Computed values

When tetragonal Sr2CuInO3S (P4/nmm, tetragonal) (+1.6% biaxial strain in the (001) plane) is calculated with HSE06 hybrid DFT, the calculated E_g (direct) is 1.943 eV, the strain energy is 4.697 meV atom⁻¹ and the ⟨σ_∥⟩ (tension positive) is 2.823 GPa. Experimentally, unstrained Sr2CuInO3S (P4/nmm) has a band gap of 2.29 eV (powder, diffuse reflectance).
We ran PBEsol+U on orthorhombic TiSiO4 (Pnc2, orthorhombic) and found that its calculated E_g (direct) is 3.044 eV.
We ran HSE06 hybrid DFT on monoclinic SrInClBr2 (P21/m, monoclinic) and found that its calculated E_g (direct) is 3.730 eV.
We ran HSE06 hybrid DFT on Ga5P4Sb (Cm) and found that its calculated E_g (direct) is 1.570 eV.
We ran HSE12 on ScAsO4 (P21/c) and found that its calculated E_g (direct) is 4.328 eV.
When RbYS2 (P63/mmc) (+2.25% biaxial strain in the (10-10) plane, other dimensions held) is calculated with DFT (PBEsol), the calculated E_g (direct) is 2.878 eV.
We ran BLYP on tetragonal B5N2P2As (I-4m2, tetragonal) and found that its calculated E_g (direct) is 0.659 eV.
When orthorhombic CdSO4 (Cmcm, orthorhombic) (on the lattice of MgSO4) is calculated with HSE06 hybrid DFT, the calculated E_g (direct) is 6.477 eV.